DFT results

formula & space group & system & experiment & method & remark & highest-frequency Γ mode without LO–TO splitting [cm⁻¹] \\
\hline
ordered MgGe$_{0.5}$Si$_{0.5}$O$_{3}$ & R3 & - & - & SevenNet-0 (machine-learned potential) & without LO-TO splitting & 726 \\
ordered In$_{0.5}$Al$_{0.5}$HfO$_{3}$ & P4/mmm & - & - & MACE-MPA-0 (machine-learned potential) & without LO-TO splitting & 792 \\
ordered Mg$_{0.75}$Zn$_{0.25}$O & P3m1 & - & - & DFT (LDA) & without LO-TO splitting & 659 \\
ordered Sn$_{0.5}$Si$_{0.5}$O$_{2}$ & F$\bar{4}$3m & - & - & LAK & without LO-TO splitting & 1119 \\
MoP & P$\bar{6}$m2 & - & highest zone-centre phonon 409 cm⁻¹ (single crystal, Raman at room temperature) & DFT (PBE) & without LO-TO splitting & 398 \\
GeHf$_{5}$N$_{8}$ & I$\bar{4}$ & - & - & DFT (r2SCAN) & without LO-TO splitting & 802 \\
SnSi4C5 & I-4m2 & at 5 GPa & - & DFT (PBEsol) & without LO-TO splitting & 899 \\
ZrWS4 & P-6m2 & - & - & GFN1-xTB (tight binding) & doubtful: it relaxed to a cell whose proportions differ from the given one's by over 8%; without LO-TO splitting & 389 \\
ordered Si$_{0.5}$Ge$_{0.5}$ & R$\bar{3}$m & +3% [11$\bar{2}$0] uniaxial strain & Si0.5Ge0.5 (diamond-type random alloy, Fd-3m): highest zone-centre phonon 490 cm⁻¹ (film, 300 K, Raman scattering) & DFT (PBE) & without LO-TO splitting & 460 \\
LiSbSe$_{2}$ & - & 2D sheet, under an in-plane biaxial strain of -1% & - & DFT (PBEsol) & without LO-TO splitting & 273 \\
Hf$_{5}$Pt$_{3}$Si$_{8}$ & Pm & - & - & PET-OMAD-S (machine-learned potential) & without LO-TO splitting & 431 \\
ordered Ge$_{0.75}$Si$_{0.25}$ & C2/m & (100) biaxial strain, ε$_{∥}$ = +1.6%, ε$_{⊥}$ = 0 & - & GFN1-xTB (tight binding) & without LO-TO splitting & 351 \\
ilmenite-type CdTiO$_{3}$ & - & (0001) plane strained biaxially by -1% & unstrained CdTiO3 (R-3): highest zone-centre phonon 694 cm⁻¹ (powder, Raman spectroscopy) & DFT (PBEsol) & without LO-TO splitting & 686 \\
TaRuCo$_{2}$ & P4/mmm & - & - & DFT (PBEsol) & without LO-TO splitting & 240 \\
Ta$_{2}$NbCo$_{9}$ & P4/mmm & - & - & MACE-MPA-0 (machine-learned potential) & without LO-TO splitting & 249 \\
MoPt & P$\bar{6}$m2 & (0001) plane strained biaxially by -2% & - & PET-OMat-S (machine-learned potential) & without LO-TO splitting & 201 \\
cubic MgPb$_{2}$TeO$_{6}$ & - & (001) plane strained biaxially by -0.75% & unstrained MgPb2TeO6 (Fm-3m): highest zone-centre phonon 761 cm⁻¹ (powder, Raman) & DFT (PBEsol) & without LO-TO splitting & 763 \\
HfZr2CN2 & P-3m1 & - & - & MACE-MPA-0 (machine-learned potential) & without LO-TO splitting & 519 \\
W$_{2}$MoSi$_{6}$ & C222 & - & - & DFT (r2SCAN) & without LO-TO splitting & 424 \\
RbAgF$_{3}$ & Pm$\bar{3}$m & -0.5% [111] uniaxial strain & unstrained RbAgF3 (tetragonal distorted perovskite, I4/mcm): highest zone-centre phonon 477 cm⁻¹ (powder, 300 K, Raman) & DFT (LDA) & without LO-TO splitting & 479 \\
Y2Pt8GaAl & Cmmm & - & - & PET-OMat-S (machine-learned potential) & without LO-TO splitting & 340 \\
ordered GeZr$_{0.5}$Ti$_{0.5}$O$_{3}$ & I4mm & - & - & MACE-MPA-0 (machine-learned potential) & without LO-TO splitting & 845 \\
Ga$_{4}$Al$_{3}$As$_{7}$ & R3m & - & - & PET-MAD-S 1.6 (machine-learned potential) & without LO-TO splitting & 383 \\
Ti$_{3}$VO$_{8}$ & Cm & - & - & DFT (PBEsol) & without LO-TO splitting & 825 \\
TaV$_{2}$ Laves phase & Fd$\bar{3}$m & -1% [001] uniaxial strain & - & DFT (r2SCAN) & without LO-TO splitting & 359 \\
TiCrN$_{2}$ & P$\bar{3}$m1 & - & - & PET-OMat-S (machine-learned potential) & without LO-TO splitting & 570 \\
Na$_{3}$AgO & Pm$\bar{3}$m & (001) biaxial strain, ε$_{∥}$ = -2.4%, ε$_{⊥}$ = 0 & - & DFT (PBEsol) & without LO-TO splitting & 401 \\
Au2BrCl & I41md & - & - & PBE+D3(BJ) & without LO-TO splitting & 299 \\
NiFe$_{2}$Co & I4/mmm & - & - & MACE-MPA-0 (machine-learned potential) & without LO-TO splitting & 223 \\
AgO & P21/c & +1.6% biaxial strain in the (001) plane & - & DFT (PBE) & without LO-TO splitting & 524 \\
gamma-CuI & - & (111) plane strained biaxially by -1.5% & unstrained CuI (zinc blende (gamma), F-43m): highest zone-centre phonon 133.3 cm⁻¹ (single crystal, 10 K, first-order Raman scattering) & DFT (PBEsol) & without LO-TO splitting & 152 \\
AlMn & Pm$\bar{3}$m & - & - & SevenNet-l3i5 (machine-learned potential) & without LO-TO splitting & 305 \\